Simulation summary

[RS-DDH] La2ZnTiO6 in R-3: computed band gap = 5.12 eV; vs measured: La2ZnTiO6 (P21/c): band gap = 3.9 eV (powder, diffuse reflectance)